Calculated properties

Q: What does GGA-PBE give for B_{i}^× in MoPt2Si3 [Pmc21] (24-atom cell, from the pure elements) (remark: doubtful: it includes the strain energy of another functional's geometry)?
A: The defect formation energy is 2.18 eV.

Q: What does r2SCAN meta-GGA give for the (110) surface of chalcopyrite CuInS2 [I-42d] (7.8 Å film)?
A: The γ_surf is 0.52 J/m2.

As measured, BaSrZnWO6 (Fm-3m) has a band gap of 3.5 eV (powder, 295 K, diffuse reflectance).
Q: What does GW (G0W0 from PBE) give for BaSrZnWO6 [F-43m]?
A: The theoretical bandgap is 4.42 eV.

Task: estimate the GGA-PBEsol result for the (1 1 1) surface plane of Ge (16.6 Å film, hydrogen-capped).
Answer: ionization potential (IP) 4.39 eV

Task: estimate the GGA-PBEsol result for MgScGaO4 [R3m].
Answer: theoretical bandgap 3.22 eV

Q: What does vdW-DF-cx give for the (1 1 0) surface plane of zinc-blende CoN (9.0 Å film)?
A: The density of states within about 0.2 eV of the Fermi energy is 0.613 states/eV per atom.

Task: estimate the HSE06 hybrid DFT result for a neutral As vacancy (next to 3 Al and 1 In) in InGaAlAs3 [P3m1] (24-atom cell) (remark: doubtful).
Answer: total spin moment per cell 0.500 Bohr magnetons and maximum local spin moment 0.032 Bohr magnetons

Q: What does GGA-PBE give for the (010) surface of FeSb2 [Pnnm] (9.8 Å film)?
A: The γ_surf is 0.89 J/m2.

Q: What does PBE+D3(BJ) give for a nanosheet of PtSTe [P3m1] (2 layers)?
A: The theoretical bandgap is 0.00 eV.

Task: estimate the PBE0@PBE result for the (11-20) surface plane of Ga3PAs2 [P3m1] (7.9 Å film).
Answer: theoretical direct gap Eg,dir 2.861 eV

Task: estimate the GGA-PBEsol result for YAlTaNbO8 [P2].
Answer: conduction-band effective mass 3.72 m₀

In the lab, bulk BeO (P63mc) shows a band gap of 10.6 eV.
Q: What does revTPSS give for the (10-10) surface plane of wurtzite BeO (9.3 Å film)?
A: The theoretical bandgap is 5.89 eV.

Task: estimate the GGA-PBE result for Si substituting for Al in IrCuAl2 [Pmmm] (under -3% of biaxial strain in the (100) plane, 12.5% Si).
Answer: a 2.907 Å, lattice parameter b 3.213 Å, lattice parameter c 5.851 Å, mean distance between the dopant and its 14 nearest neighbours 2.763 Å and volume change per atom 1.716 %

Task: estimate the r2SCAN meta-GGA result for TaW [Cmmm].
Answer: density of states within about 0.4 eV of the Fermi energy 0.689 states/eV per atom

Task: estimate the r2SCAN+SOC result for LaCuGa3 [I4mm].
Answer: density of states within about 0.4 eV of the Fermi energy 0.297 states/eV per atom

Task: estimate the WC result for the (0 1 0) surface plane of HfTiSi2 [Pmc21] (15.4 Å film).
Answer: density of states within about 0.2 eV of the Fermi energy 0.616 states/eV per atom

Task: estimate the GGA-PBE result for Nb substituting for V in Ta2VB6 [R-3m] (1 in 4).
Answer: substitution energy -0.08 eV

Q: What does SCAN give for the (100) surface of Sn2GeSiO8 [Cmm2] (9.6 Å film)?
A: The ionization potential (IP) is 7.33 eV.

Task: estimate the HSE06 hybrid DFT result for In2CS [P3m1].
Answer: theoretical direct gap Eg,dir 0.495 eV

Task: estimate the GGA-PBEsol result for Mn substituting for Fe (next to 4 Co, 4 Ni and 4 Pd) in Fe3CoPd4Ni4 [Pmm2] (16.7% Mn).
Answer: a 3.632 Å, lattice parameter b 3.639 Å, lattice parameter c 11.10 Å, mean distance between the dopant and its 12 nearest neighbours 2.574 Å and volume change per atom 0.487 %

Q: What does optB88-vdW give for the (110) surface of Be2MnCo [Fm-3m] (5.6 Å film) (remark: doubtful: it includes the strain energy of another functional's geometry)?
A: The γ_surf is 2.74 J/m2.

Task: estimate the GGA-PBE result for the (010) surface of CoPd2Ni3 [Amm2] (5.6 Å film).
Answer: theoretical bandgap 0.00 eV

Q: What does r2SCAN+D4 give for a nanosheet of Bi2InSbS2Te4 [Pm] (1 layer) (remark: doubtful: it includes the strain energy of another functional's geometry)?
A: The formation energy from the elements is -0.31 eV/atom.

Task: estimate the GGA-PBE result for Bi2Sb2PO4Cl [Cm].
Answer: theoretical bandgap 1.15 eV

Task: estimate the GGA-PBEsol result for the (11-20) surface plane of AlGaMgO4 [R3m] (4.7 Å film).
Answer: γ_surf 0.95 J/m2

Q: What does AM05 give for Al5P3As2 [R3m]?
A: The theoretical largest energy gap near the Fermi level is 1.334 eV and the theoretical energy separation between the highest filled and lowest empty states is 1.334 eV.

Q: What does PW91 give for a nanosheet of PdNb2Se6 (remark: doubtful: it includes the strain energy of another functional's geometry)?
A: The formation energy from the elements is -0.71 eV/atom.

Task: estimate the GGA-PBEsol result for the (11-20) surface plane of MnCo [P-6m2] (3.7 Å film) (remark: doubtful).
Answer: theoretical bandgap 0.00 eV

Q: What does GGA-PBE give for Sr2CuO4 [I4/mmm]?
A: The volume per atom is 13.5 Å³ per atom.

Task: estimate the GGA-PBE result for a sheet of BiSbSTe2 [R3m] (2 layers).
Answer: theoretical direct gap Eg,dir 0.591 eV

Task: estimate the GGA-PBEsol result for Mn_{Fe} in NaFe4Sb12 skutterudite (1 in 8).
Answer: density of states within about 0.4 eV of the Fermi energy 0.693 states/eV per atom, spin polarization ratio near the Fermi energy -51.83 %, total spin moment per cell 6.921 Bohr magnetons and maximum local spin moment 2.473 Bohr magnetons

Task: estimate the MACE-MPA-0 (machine-learned potential) result for V_{Ta}^× in rock-salt TaC [Fm-3m] (32-atom cell, Ta-rich).
Answer: defect formation energy 3.78 eV